orthorhombic perovskite BaTiO$_{3}$ by HSE06 => theoretical smallest valence-to-conduction band separation at the same k-point 4.21 eV, theoretical band-gap energy (incl. SOC) 3.76 eV [experiment: BaTiO3 (P4mm): smallest direct gap 3.05 eV (298 K, optical absorption); BaTiO3 (tetragonal perovskite): band gap 3.2 eV (approximate value)]
yttrium chromium oxide YCrO$_{3}$ (space group Pnma) by HSE06 => theoretical smallest valence-to-conduction band separation at the same k-point 4.51 eV, theoretical band-gap energy (incl. SOC) 4.42 eV
ferroelectric LiNbO$_{3}$ by HSE06 => theoretical smallest valence-to-conduction band separation at the same k-point 5.18 eV, theoretical band-gap energy (incl. SOC) 5.09 eV, crystallographic density D$_{x}$ 4.66 g/cm^3, energy relative to the most stable decomposition products -27 meV/atom [experiment: smallest direct gap 4.0 eV (single crystal, 298 K, direct transition), band gap 4.19 eV (ultraviolet reflectivity), density 4.65 g/cm³ (trigonal)]
Ba3Sn2 (space group P43212) by r²SCAN => theoretical smallest valence-to-conduction band separation at the same k-point 0.78 eV
barium lutetium tantalum oxide Ba$_{2}$LuTaO$_{6}$ (space group Fm$\bar{3}$m) by HSE06 => theoretical smallest valence-to-conduction band separation at the same k-point 5.07 eV, theoretical band-gap energy (incl. SOC) 4.99 eV, crystallographic density D$_{x}$ 8.19 g/cm^3, energy relative to the most stable decomposition products -75 meV/atom
Ba$_{3}$Rh(CN)$_{3}$ (space group P6$_{3}$/m) by HSE06 => theoretical smallest valence-to-conduction band separation at the same k-point 1.55 eV, theoretical band-gap energy (incl. SOC) 0.97 eV
Cu$_{2}$BeGeS$_{4}$ (space group I$\bar{4}$) by HSE06 => theoretical smallest valence-to-conduction band separation at the same k-point 2.46 eV, theoretical band-gap energy (incl. SOC) 2.35 eV, crystallographic density D$_{x}$ 4.03 g/cm^3, energy relative to the most stable decomposition products -13 meV/atom
barium zinc oxide BaZn$_{2}$O$_{3}$ (space group Immm) by r2SCANh => theoretical smallest valence-to-conduction band separation at the same k-point 3.53 eV, theoretical band-gap energy (incl. SOC) 2.98 eV, crystallographic density D$_{x}$ 6.63 g/cm^3, energy relative to the most stable decomposition products 23 meV/atom
Fe2SiO4 (space group Pnma) by r2SCAN+U => theoretical smallest valence-to-conduction band separation at the same k-point 2.57 eV
Cs2Li2HfSe4 (space group C222) by r2SCAN+rVV10 => theoretical smallest valence-to-conduction band separation at the same k-point 3.22 eV
sarcopside Fe$_{3}$(PO$_{4}$)$_{2}$ by HSE06 => theoretical smallest valence-to-conduction band separation at the same k-point 3.95 eV, crystallographic density D$_{x}$ 3.90 g/cm^3, energy relative to the most stable decomposition products -31 meV/atom [experiment: density 3.94 g/cm³ (sarcopside, calculated from X-ray cell)]
Ba$_{3}$GeO$_{4}$ (space group Pmn2$_{1}$) by HSE06 => theoretical smallest valence-to-conduction band separation at the same k-point 3.79 eV
Ag$_{2}$BeGeS$_{4}$ (space group I$\bar{4}$) by r2SCAN+rVV10 => theoretical smallest valence-to-conduction band separation at the same k-point 1.97 eV
Ti$_{3}$GeO$_{8}$ (space group C222) by HSE06 => theoretical smallest valence-to-conduction band separation at the same k-point 3.97 eV
gadolinium aluminum oxide Gd$_{4}$Al$_{4}$O$_{11}$ (space group Pm) by HSE06 => theoretical smallest valence-to-conduction band separation at the same k-point 2.51 eV
Ga$_{4}$PbSb$_{2}$Te (space group I$\bar{4}$2m) by HSE06 => theoretical smallest valence-to-conduction band separation at the same k-point 0.21 eV, theoretical band-gap energy (incl. SOC) 0.00 eV
CaYO(BO3) (space group Pnma) by HSE06 => theoretical smallest valence-to-conduction band separation at the same k-point 6.06 eV, theoretical band-gap energy (incl. SOC) 6.06 eV
magnesium cadmium oxide Mg$_{9}$Cd$_{7}$O$_{16}$ (space group P$\bar{1}$), NSP calculation by r2SCANh => theoretical smallest valence-to-conduction band separation at the same k-point 3.51 eV, crystallographic density D$_{x}$ 6.01 g/cm^3
rubidium gallium oxide RbGaO$_{2}$ (space group Pbca) by HSE06 => theoretical smallest valence-to-conduction band separation at the same k-point 4.89 eV
BaAgSF (space group P4/nmm) by HSEsol => theoretical smallest valence-to-conduction band separation at the same k-point 2.50 eV, theoretical band-gap energy (incl. SOC) 2.49 eV, crystallographic density D$_{x}$ 6.05 g/cm^3, energy relative to the most stable decomposition products -35 meV/atom
pseudobrookite-type CoTi$_{2}$O$_{5}$ by HSE06 => theoretical smallest valence-to-conduction band separation at the same k-point 3.09 eV
zinc tantalum nitride ZnTa$_{2}$N$_{4}$ (space group Fd$\bar{3}$m) by HSE06 => theoretical smallest valence-to-conduction band separation at the same k-point 1.13 eV
lanthanum gallium oxide LaGaO$_{3}$ (space group Pm$\bar{3}$m) by HSE06 => theoretical smallest valence-to-conduction band separation at the same k-point 4.99 eV [experiment: LaGaO3 (Pnma): band gap 4.4 eV]
indium niobium oxide InNb$_{3}$O$_{9}$ (space group P2$_{1}$) by HSE06 => theoretical smallest valence-to-conduction band separation at the same k-point 4.38 eV, theoretical band-gap energy (incl. SOC) 4.25 eV
Zn$_{2}$TeO$_{5}$ (space group C2/c) by HSE06+D3 => theoretical smallest valence-to-conduction band separation at the same k-point 3.53 eV, theoretical band-gap energy (incl. SOC) 3.38 eV, crystallographic density D$_{x}$ 6.42 g/cm^3, energy relative to the most stable decomposition products 14 meV/atom
BaAlO(BO$_{3}$) (space group P2$_{1}$/c) by HSE06 => theoretical smallest valence-to-conduction band separation at the same k-point 6.69 eV
LiZnPS4 (space group I-4) by HSE06 => theoretical smallest valence-to-conduction band separation at the same k-point 4.26 eV
indium nitride InN by HSEsol => theoretical smallest valence-to-conduction band separation at the same k-point 0.74 eV, theoretical band-gap energy (incl. SOC) 0.73 eV, crystallographic density D$_{x}$ 7.08 g/cm^3 [experiment: band gap 0.7 eV (wurtzite, 298 K, approximate), band gap 0.7 eV (photoluminescence), density 6.88 g/cm³ (wurtzite, 300 K)]
CuTiF6 (space group P-1) by HSE06 => theoretical smallest valence-to-conduction band separation at the same k-point 4.52 eV
zinc-blende CdS by HSE06 => theoretical smallest valence-to-conduction band separation at the same k-point 2.10 eV, theoretical band-gap energy (incl. SOC) 2.07 eV, crystallographic density D$_{x}$ 4.70 g/cm^3, energy relative to the most stable decomposition products -429 meV/atom [experiment: band gap 2.42 eV (sphalerite, 298 K), density 4.82 g/cm³ (cubic)]
GaAlP$_{2}$S$_{8}$ (space group P222) by HSE06 => theoretical smallest valence-to-conduction band separation at the same k-point 3.82 eV, theoretical band-gap energy (incl. SOC) 3.71 eV
MoHg$_{8}$As$_{7}$P$_{8}$ (space group P1) by HSE06 => theoretical smallest valence-to-conduction band separation at the same k-point 0.43 eV